[DFT (PBEsol)] RuPt₄Ni₃ (space group I4/mmm): magnetic moment = 0.3 μ_B/atom
[rev-vdW-DF2] stibnite Sb₂S₃ (space group Pnma), applied [001]–[010] shear of +0.75%: directionally averaged hole effective mass (harmonic mean) = 0.903 m₀, energy relative to the unstrained structure = 0.135 meV atom⁻¹, tangential stress = 0.239 GPa
[r2SCAN+D3(BJ)] C₆H₂Cl₂O₄ (space group P2₁/c), at a pressure of 3 GPa: mean atomic volume = 11 Å³ per atom; vs experiment: C6H2Cl2O4 (P21/c) at ambient pressure: volume 12.31 Å³/atom (100 K, diffraction)
[HSE06 hybrid DFT] PdS₂O₅ (space group C2/c), (010) in-plane biaxial strain of +1.2%: calculated Eg (direct) = 2.447 eV
[DFT (PBEsol)] In₃GaPAs₃ (space group P3m1), (0001) in-plane biaxial strain of -1.5%: calculated band gap = 0.0 eV
[PBE0] GeHf₄S₇Se₃ (space group P3m1): calculated Eg (direct) = 2.178 eV
[PET-OMat-S (machine-learned potential)] HfNb₃Pt₄Si₄ (space group Pm): formation enthalpy = -0.9 eV atom⁻¹
[optB88-vdW] NaSrTiBiO₆ (space group F4̄3m): calculated Eg (direct) = 1.028 eV